{"formula": "TaMo", "sg": "Cmmm", "case": "Nb substituting for Ta, 1 in 16", "xc": "r2SCAN", "electronic density of states near the Fermi level (within about 0.4 eV) [states/eV per atom]": 0.677}
{"formula": "Ca3SSe2", "sg": "#187", "case": "(11-20) surface, 6.1 Å film", "xc": "revPBE+D3(BJ)", "remark": "doubtful: it includes the strain energy of another functional's geometry", "surface energy [J/m^2]": 1.09}
{"formula": "PtTe", "sg": "#166", "xc": "r2SCAN", "calculated electronic band gap [eV]": 0.00, "lab value": "band gap = 0 eV (a metal, no gap)"}
{"formula": "Ti", "sg": "Fm-3m", "case": "(001) surface, 10.3 Å film", "xc": "PBEsol", "remark": "doubtful: it includes the strain energy of another functional's geometry", "surface energy [J/m^2]": 1.77, "lab value": "Ti (P63/mmc): mean surface energy = 1.7 J/m²"}
{"formula": "Al2BiIn2P3", "sg": "#6", "case": "neutral Bi antisite on the In site (next to 1 Bi and 3 P), 32-atom cell, from the pure elements", "xc": "rev-vdW-DF2", "remark": "doubtful: it includes the strain energy of another functional's geometry", "E_form [eV]": 1.59}
{"formula": "O3Pb2Sn", "sg": "#11", "case": "2D sheet, 1 layer", "xc": "MACE-MPA-0 (machine-learned potential)", "remark": "doubtful: it includes the strain energy of another functional's geometry", "E_f [eV/atom]": -1.30}
{"formula": "CsCl-type MnV", "case": "(110) surface, 8.0 Å film", "xc": "PBE", "remark": "doubtful", "vacuum work function [eV]": 4.47}
{"formula": "cochromite (cobalt(II) chromite)", "xc": "PBE", "remark": "not the ground state", "largest atomic spin magnetic moment [μB]": 2.887}